{"formula": "CrBiO3", "sg": "R32", "xc": "HSE03", "largest spin moment on one atom [μB]": 2.483, "observed": "CrBiO3 (monoclinic distorted perovskite, C2/c): ordered moment 2.55 μB (powder, for Cr, neutron diffraction)"}
{"formula": "ordered AlSb0.25As0.75", "sg": "P-43m", "case": "neutral antimony vacancy defect, 32 atoms/cell", "xc": "PBEsol+D3(BJ)", "largest spin moment on one atom [μB]": 0.140}
{"formula": "CuCrO2", "sg": "C2/m", "xc": "WC", "largest spin moment on one atom [μB]": 2.667, "observed": "CuCrO2 (R-3m): ordered moment 2.8 μB (for Cr, give or take 0.2, the largest moment of an elliptical helix, at 5 K, by neutron diffraction, on a single crystal)"}
{"formula": "willemite-II Si3N4", "case": "substitutional antimony impurity at the silicon site, site fraction 1/12", "xc": "r2SCAN", "largest spin moment on one atom [μB]": 0.193}
{"formula": "AlCo", "sg": "C2/m", "case": "(001) surface, 15.5 Å slab", "xc": "PBEsol", "largest spin moment on one atom [μB]": 0.504}
{"formula": "FeScCl6", "case": "atomically thin sheet", "xc": "HSE03", "largest spin moment on one atom [μB]": 4.098}
{"formula": "Ti2EuBaO6", "sg": "I-42m", "xc": "HSE06", "largest spin moment on one atom [μB]": 6.736}
{"formula": "Ti2NiMnO6", "sg": "R3", "xc": "rev-vdW-DF2", "largest spin moment on one atom [μB]": 4.189}
{"formula": "ordered Ge0.5Si0.5CrTe3", "sg": "R3", "xc": "vdW-DF", "largest spin moment on one atom [μB]": 3.394}
{"formula": "Mn3O4", "sg": "I41/amd", "xc": "HSE06", "largest spin moment on one atom [μB]": 4.418, "observed": "ordered moment 3.78 μB (hausmannite, for Mn, 29 K, tetrahedral A site)"}
{"formula": "SnSiO4", "sg": "Cmmm", "case": "N substituting for O (4-fold site), 6.25% N", "xc": "r2SCAN", "remark": "doubtful", "largest spin moment on one atom [μB]": 0.629}
{"formula": "Zn5MgO6", "sg": "P3m1", "case": "substitutional nitrogen impurity at the oxygen site (site 3 of 6), 16.7% N doping", "xc": "PBEsol", "remark": "doubtful", "largest spin moment on one atom [μB]": 0.591}